Computed values

Task: estimate the r2SCAN result for Cu5ScSb (P4/mmm).
Answer: calculated electronic band gap 0.00 eV

Experimentally, Bi2O3 (P-421c) has an optical gap of 2.27 eV (from a Tauc plot for an indirect gap, at an unstated temperature, by diffuse reflectance, on a powder).
Task: estimate the HSE06 result for beta-bismuth trioxide (+1% [110] uniaxial strain).
Answer: calculated electronic band gap 2.83 eV

Q: What does HSE06@PBE give for γ-Ge2SiN4 ((001)-plane biaxial strain: -1.5%)?
A: The calculated electronic band gap is 2.84 eV.

Task: estimate the rSCAN result for CuAgCa2S2F2 (P-4m2) (at the lattice parameters of Sr2AgCuS2F2).
Answer: calculated electronic band gap 1.26 eV

Task: estimate the TASK result for Bi2Ag2Ba2Se3S3 (Pm).
Answer: calculated electronic band gap 1.74 eV

Q: What does LDA give for C6H8N2S2 (P2_1/c) (pressurized to 4.5 GPa)?
A: The calculated electronic band gap is 1.21 eV.

Task: estimate the PBEsol+SOC result for PdFe3 (Pmmn).
Answer: calculated electronic band gap 0.00 eV

Task: estimate the r2SCAN result for HfYNO2 (I2_12_12_1).
Answer: calculated electronic band gap 2.92 eV

Task: estimate the r2SCAN result for C14 TiCr2 (P63/mmc) (-1% biaxial strain in the (0001) plane).
Answer: calculated electronic band gap 0.00 eV

Q: What does HSEsol give for C8H2Cl4O4 (C2/m)?
A: The calculated electronic band gap is 4.45 eV.

Q: What does LAK give for PdPt2CoSi4 (Pm)?
A: The calculated electronic band gap is 0.00 eV.

Task: estimate the GW (G0W0@HSE06) result for Y4C3 (I-43d) (pressurized to 1.5 GPa).
Answer: calculated electronic band gap 1.03 eV